Computed values

compound  space group  system  theory  remark  volume [Å³ per atom]  experiment
ordered Ga0.8Al0.2As  Imm2  -  GFN1-xTB (tight binding)  -  23.6  -
ordered Sc0.8Al0.2N  R-3m  -  PBE  -  10.9  -
AuSn8Sb  C222  (001) in-plane biaxial strain of -0.8%  PBE  -  28.2  -
Cs2RbTaO8  I-42m  -  LDA  -  16.6  -
face-centered cubic copper  -  under uniaxial strain of +1.6% in the [111] direction  PBE  -  11.9  unstrained Cu (Fm-3m): volume = 11.50 Å³/atom (diffraction)
Pb4MoWCr2O12  I4/mmm  -  LDA  not the ground state  11.8  -
hexagonal GST-225  P-3m1  -  rev-vdW-DF2  -  30.1  -
WTiGe2  Pmm2  under uniaxial strain of -0.75% in the [001] direction  PET-MAD-S 1.6 (machine-learned potential)  -  15.6  -
InGa3As4  P-43m  -  GFN1-xTB (tight binding)  -  24.3  -
2H delafossite copper indium oxide  -  -  PBEsol  -  13.6  CuInO2 (R-3m): volume = 13.60 Å³/atom (diffraction)
Ba2TiSnO6  P4/mmm  -  PET-OMat-S (machine-learned potential)  -  13.9  -
Li2MgNb2O7  I4/mmm  -  PBE  -  11.8  -
NaPt3Al  P6/mmm  under uniaxial strain of -1% in the [0001] direction  PET-OMAD-S (machine-learned potential)  -  16.7  -
zinc telluride  F-43m  (001) in-plane biaxial strain of +0.8%  bond-order (force field)  -  27.6  unstrained ZnTe (F-43m): volume = 28.08 Å³/atom (diffraction)
titanium orthosilicate  I-4  -  PET-OMat-S (machine-learned potential)  -  21.0  -
cubic strontium fluoride  -  (110) in-plane biaxial strain of +1.2%  AM05  -  16.5  unstrained SrF2 (Fm-3m): volume = 15.54 Å³/atom (diffraction)
TiCrO4  Pmn21  -  CHGNet 0.3.0 (machine-learned potential)  -  11.4  -
Ti3Pb  P63/mmc  (0001) in-plane biaxial strain of +1.2%  r2SCAN  -  18.7  -
Al2B3P5  R3m  -  MACE-MPA-0 (machine-learned potential)  -  14.8  -
Pb3GeSe4  Pm-3m  -  PBEsol  -  26.7  -
Zn2PH  P-6m2  -  r²SCAN+D3(BJ)  -  15.7  -
Mo2Rh2Cu  I4mm  -  SevenNet-0 (machine-learned potential)  -  14.6  -
InI  P63/mmc  -  PBEsol  -  49.8  InI (Cmcm): volume = 37.35 Å³/atom (diffraction)
zirconium germanate  I-4m2  -  PBE  -  12.8  ZrGeO4 (I41/a): volume = 10.41 Å³/atom (diffraction)